Calculations on hexagonal ErGaO3 with r2SCANh yield a volume of 12 Å³ per atom.

With the Bethe-Salpeter equation for an X-ray absorption spectrum (on r2SCAN's bands), we obtain for DySnO3Cl (space group C2/m) (element: O, site: O3) (remark: at one of O's 3 sites) a cross-section at the first peak of the O K edge by the Bethe-Salpeter equation of 1.56 Mb.

With r2SCAN, we obtain for Ti3AsN2 (space group P6_3/mmc) a bulk modulus of 214 GPa.

With r2SCAN+rVV10, we obtain for BaZr(BO3)2 (space group R-3c) a bulk modulus of 102 GPa.

With r2SCAN, we obtain for LiMgP (space group P-43m) a volume of 18 Å³ per atom.

Calculations on ordered AgGa0.5Al0.5O2 (space group P-3m1) (bands: hse06, direction: fastest, kelvin: 300, field: 300, length: 50, alpha: 0.34) with ensemble Monte Carlo (on r2SCAN's valleys corrected by HSE06, with an input set by hand) (remark: with an input chosen by hand, still rising where the simulation ends) yield a maximum drift velocity of electrons of 2.55 10⁷ cm/s.

With HSE06, on the structure from r2SCAN+U, of the electrons alone, at long wavelengths, we obtain for In2V2O7 (space group C2/m) a refractive index of 2.824 and a birefringence of 1.283.

Calculations on RbGdW2O8 (space group C2/c) with r2SCAN+U (remark: the magnetic order is undecided) yield a magnetic moment of 0.0 μB per atom.

Calculations on CrB-type TaB with r2SCAN, at 300 K with vibrations yield a volume at 300 K with vibrations by r2SCAN of 11.31 Å³ per atom. Experimentally, it has a volume of 11.21 Å³/atom (diffraction).

With r2SCAN, we obtain for the (210) surface of Ca6SnO8 (space group Fm-3m) a surface energy of 1.3 J/m².

With a learned potential, harmonic, on a structure that the potential relaxed and DFT didn't, we obtain for Ba2Au17 (space group R-3m) (element: Ba) a lowest optical phonon at Γ (negative if imaginary) by a learned potential of 30 cm⁻¹, a highest phonon at Γ without the LO shift by a learned potential of 183 cm⁻¹, a lowest phonon among the waves that double the cell (negative if imaginary) by a learned potential of 23 cm⁻¹, a most imaginary phonon (negative, or 0 if there is none) by a learned potential of 0 cm⁻¹, a top of the phonon spectrum by a learned potential of 195 cm⁻¹ and a mean phonon frequency by a learned potential of 89 cm⁻¹.

Calculations on Li2GeO3 (space group Cmc2_1) with HSE06 yield a volume of 11 Å³ per atom. Experimentally, it has a volume of 10.66 Å³/atom (diffraction).

Calculations on the monoclinic Pt3Si (11-1) surface with r2SCAN yield a work function of 5.3 eV.

With Boltzmann equation in the hybrid HSE06, we obtain for Li4Ni3Fe(PO4)4 (space group Pm) (remark: without scattering by spins) a ratio of the best direction's lattice thermal conductivity to the worst's at 300 K by the Boltzmann equation in HSE06 of 1.32, a lattice thermal conductivity in its worst direction at 300 K by the Boltzmann equation in HSE06 of 3.14 W/(m K) and a mean lattice thermal conductivity in HSE06 at 300 K of 3.65 W/(m K).

With PBEsol, with HSE06's band energies, we obtain for ordered Cd0.5Zn0.5S (space group P-4m2) an acoustic phonons' share of the electrons' resistance, to the nearest 5% of 0.00 %, a momentum relaxation time of electrons of 45 fs, an electron mobility from full matrix elements, along the best axis of 400 cm²/(V s), a size of the Seebeck coefficient with 10¹⁸ electrons per cm³, by that model of 240 μV/K, an electrons' density-of-states mass on HSE06's bands of 0.19 mₑ and an electron mobility in the basal plane, where the crystal is tetragonal, trigonal or hexagonal of 400 cm²/(V s).

With r2SCAN, we obtain for the (010) surface of K3PS4 (space group Pnma) an ionization energy of 4.1 eV.